Simulation summary

* tin(IV) sulfide (110) [I-42d, No. 122], film thickness 6.1 Å: sX-LDA computed band gap 1.74 eV; vs measured: bulk SnS2 (2H polytype, hexagonal layered, P-3m1): band gap 2.48 eV (single crystal, 0 K, FTIR optical absorption)
* YFBr2 [Immm, No. 71], atomically thin sheet, 4L: HSEsol computed band gap 4.83 eV
* KCdSbCl6 (11-20) [P312, No. 149], film thickness 3.4 Å: HSE06 computed band gap 3.24 eV
* LaAuZn2In intermetallic [I-4m2, No. 119], (100) surface plane, film thickness 6.5 Å: r2SCAN+D4+SOC computed band gap 0.00 eV
* magnesium zinc oxide MgZn2O3 [C222_1, No. 20]: HSE06 computed band gap 3.25 eV; vs measured: MgZn2O3 (alloy, P63mc): band gap 3.99 eV (film, optical transmission)
* W4Cr5 intermetallic [I4/mmm, No. 139], (100) surface plane, film thickness 8.9 Å: r2SCAN+rVV10 computed band gap 0.00 eV
* Ba2LaAg6 intermetallic, (10-10) thin film, t_film ≈ 7 Å, surface ∥ parent {11-20}_hex, Cd replacing the outermost Ag: HISS computed band gap 0.00 eV
* RbSnCl2I (110) [P-1, No. 2], film thickness 9.2 Å: PBEsol computed band gap 3.01 eV
* aluminum antimonide [F-43m, No. 216]: GW (G0W0 from r2SCAN) computed band gap 1.89 eV; vs measured: band gap 1.58 eV (zincblende, 300 K)
* AgMnSe2 [P-3m1], (11-20) surface, 7.5 Å film: HSE06 computed band gap 0.00 eV
* FePt2Ni2 intermetallic [R3m, No. 160]: r2SCAN+rVV10 computed band gap 0.00 eV
* RuCoNi2 intermetallic [P-6m2, No. 187], (11-20) surface plane, film thickness 3.8 Å: BEEF-vdW computed band gap 0.00 eV
* cesium sodium scandium hydride Cs2NaScH6, (110) thin film, ~9 Å thick, outermost H replaced by I: HSE06 computed band gap 0.00 eV
* barium indium oxide Ba4InO, (001) thin film, film thickness ~9 Å, plane indexed on the ordered lattice, Sr replacing the outermost Ba atoms: mBEEF computed band gap 0.00 eV
* V5Ru2 intermetallic [C2/m, No. 12], (100) surface plane, film thickness 9.3 Å: HISS computed band gap 0.00 eV
* Mg2Hg2STe3 [Cm, No. 8]: HSE06 computed band gap 0.29 eV
* germanium carbide (11-20) [P-6m2, No. 187], film thickness 8.0 Å: HISS computed band gap 0.00 eV
* Hf3Ni2Zn intermetallic [P4/mmm, No. 123]: r2SCAN computed band gap 0.00 eV
* Fr2Na3Br5 [C2/m], (010) surface, 9.3 Å film: PBEsol computed band gap 3.61 eV
* IrRhCo2Al4 intermetallic [P4/mmm, No. 123]: BEEF-vdW computed band gap 0.00 eV
* Au2AgIn intermetallic [I-4m2, No. 119]: HSE06 computed band gap 0.00 eV
* Rh2Pt intermetallic [I4/mmm, No. 139]: PBEsol+SOC computed band gap 0.00 eV
* niobium nickel silicide NbNiSi2 [P4/nmm, No. 129], (100) surface plane, film thickness 8.9 Å: HSE06 computed band gap 0.00 eV
* PtSbAs (001) [P2_13, No. 198], film thickness 9.3 Å: N12-SX computed band gap 0.00 eV
* Zr2Ga intermetallic [P6_3/mmc, No. 194]: GAM computed band gap 0.00 eV; vs measured: Zr2Ga (C16, I4/mcm): band gap 0 eV (a metal, no gap)
* Ni3Sn2 intermetallic [R-3m, No. 166]: PBEsol computed band gap 0.00 eV
* hafnium titanium selenide HfTiSe4 [C2/m, No. 12], atomically thin sheet, 1 ML: optPBE-vdW computed band gap 0.00 eV
* SnGe4CSi2 [P1, No. 1]: GFN1-xTB (tight binding) (remark: doubtful: the gap is so narrow that the bands may be crossed or inverted) computed band gap 0.02 eV
* Y2CuAl3 intermetallic [P3m1, No. 156], (11-20) surface plane, film thickness 8.9 Å: PBEsol computed band gap 0.00 eV
* In3GaSe3S [P1]: PBE0 computed band gap 2.10 eV
* calcium ruthenium silicide Ca2RuSi2 [C2/m, No. 12], (010) surface plane, film thickness 8.5 Å: r2SCAN computed band gap 0.00 eV
* Y2Ga3Al3 intermetallic [R-3m, No. 166], (0001) surface plane, film thickness 9.3 Å: PBEsol computed band gap 0.00 eV